Calculated properties

S [#14], at p = 4 GPa | rev-vdW-DF2 (remark: doubtful) | electron band mass: 1.29 mₑ
ordered Hf₀.₅Zr₀.₂₅Ti₀.₂₅O₂ [#6], [001] axis strained uniaxially by +1% | PBEsol | electron band mass: 1.27 mₑ
MgSiN₂ [#8], lattice parameters set to MgGeN₂ values | r2SCAN | electron band mass: 0.30 mₑ
CClSb [#107] | r2SCAN+D3(BJ) | electron band mass: 0.97 mₑ
C10H6Se2 [P-1], at 1 GPa | r2SCAN+rVV10 | electron band mass: 1.20 mₑ
Rb₂TeO₄ [#139] | HSE06 | electron band mass: 0.71 mₑ
KNa2P [Pmmn] | PBEsol (remark: doubtful: the gap is so narrow that the bands may be inverted) | electron band mass: 0.09 mₑ
InGaP2 [P3m1], +0.75% biaxial strain in the (0001) plane | r2SCAN | electron band mass: 0.12 mₑ; vs measured: InGaP2 (alloy, F-43m): electron mass = 0.092 m_e (film, optically detected cyclotron resonance)
YBO₂Se [#36] | r2SCAN | electron band mass: 1.30 mₑ
HgSe [#62] | v2-sregTM (remark: doubtful) | electron band mass: 0.32 mₑ; vs measured: HgSe (F-43m): electron mass = 0.03 m_e (density-of-states)
Cs₂PbF₂Br₄ [#12] | r2SCAN | electron band mass: 0.69 mₑ
GeClI [#62] | LDA | electron band mass: 0.40 mₑ
ZnSn₂O₅ [#15] | r2SCAN | electron band mass: 0.26 mₑ
SO₂ [#41], at p = 0.5 GPa | rev-vdW-DF2 | electron band mass: 2.32 mₑ
NaYbO₂ [#166] | HSE06 | electron band mass: 0.39 mₑ
CuGa₂PS₂ [#119], [001] axis strained uniaxially by +1.5% | HSE06 | electron band mass: 0.20 mₑ
Pb₂ZrSnO₆ [#25], (001) plane strained biaxially by +2%, remaining dimensions unchanged | WC | electron band mass: 0.37 mₑ
Sr2LaTaO6 [C2/m], -3% biaxial strain in the (001) plane | r2SCAN | electron band mass: 0.75 mₑ
B₅AlN₄P₂ [#146], +0.5% (0001) biaxial strain | PBEsol | electron band mass: 0.82 mₑ
ordered Cd₀.₅Zn₀.₅Se₀.₂₅Te₀.₇₅ [#115] | mBJ | electron band mass: 0.15 mₑ
ordered CdSn₀.₅Ge₀.₅S₃ [#146] | r2SCAN+D3(BJ) | electron band mass: 0.10 mₑ
C2H6Hg [P21/c], +1.12% shear strain between [001] and [010] | HLE17 | electron band mass: 1.51 mₑ
CdHg₂SSe₂ [#44] | LAK (remark: doubtful: the gap is so narrow that the bands may be inverted) | electron band mass: 0.03 mₑ
SrBi2O6 [P-31m], at 7.5 GPa | HSE06 | electron band mass: 0.39 mₑ
Sr₅N₂Se₂ [#12], at p = 6 GPa | LDA | electron band mass: 0.23 mₑ
ordered Ba₀.₅Sr₀.₅Tl₂O₂ [#10] | N12 | electron band mass: 0.31 mₑ
NaAgI₆ [#2], (001) plane strained biaxially by +1.5%, remaining dimensions unchanged | PBEsol | electron band mass: 0.82 mₑ
C₄Cl₆Ge₂O₄Ru [#14], at p = 3 GPa | optPBE-vdW | electron band mass: 6.86 mₑ
C4H20Cl6Ir2O6 [P-1], -3% uniaxial strain along [100] | rVV10 (remark: doubtful) | electron band mass: 3.37 mₑ
Cs₂GeClBr₃ [#71], -3% (001) biaxial strain | HSE06 | electron band mass: 0.17 mₑ
CaGeSeO₆ [#149] | TASK | electron band mass: 0.83 mₑ
brookite TiO₂ | GFN1-xTB (tight binding) (remark: doubtful) | electron band mass: 2.81 mₑ; vs measured: TiO2 (anatase, I41/amd): electron mass = 1 m_e (approximate)